Crystal	Space group	System	Method	Remark	Calculated minimum direct band gap [eV]	expt.
CdF2	-	(111)-cut slab, about 10 Å thick, with Br for the outermost F	HSE06@PBE	-	3.115	-
YAlO3(11-20)	R-3c	8.0 Å film	BLYP	-	4.030	-
GaAl2P3(100)	I-4m2	5.8 Å film	HSE06@PBE	-	1.312	-
Sb2SeTe2	R3m	atomically thin sheet, 1 layer	GLLB-SC	-	1.490	bulk Sb2SeTe2 (alloy, R-3m): band gap 0.42 eV (98 K, FTIR)
Mg2SnZnO4(110)	I4mm	6.5 Å film	PBEsol	-	2.123	-
SrMg2CO	P3m1	(11-20) surface, 3.7 Å film	vdW-DF-cx	doubtful: the gap is so narrow that the bands may be crossed or inverted	0.247	-
CdHgZnS3(11-20)	P3m1	4.1 Å film	HSE06@PBE	-	2.842	-
As4S3Se3	Cm	-	PBE0@PBE	-	2.010	-
SnGeTe2(010)	Cm	8.6 Å film	PBEsol	-	0.561	-
Mg2SSe	R3m	-	HSE06	-	3.582	-
Mg2Cd3SeTe4(010)	Cm	6.9 Å film	PBE	-	1.835	-
K2PtC2(11-20)	P-3m1	7.6 Å film	r2SCAN	-	0.473	-